Computed values

We ran PBEsol on Al<sub>3</sub>PAs<sub>2</sub> (P3m1) ((0001) biaxial strain, ε = +1.5%) and found that its calculated lowest direct bandgap is 1.874 eV.

When β-tridymite silica (uniaxial strain ∥ [11-20]: -2.4%) is calculated with PBE0@PBE, the calculated lowest direct bandgap is 7.901 eV. When unstrained SiO2 (P42/mnm) is measured, the optical gap is 8.75 eV (single crystal, 290 K, optical absorption threshold).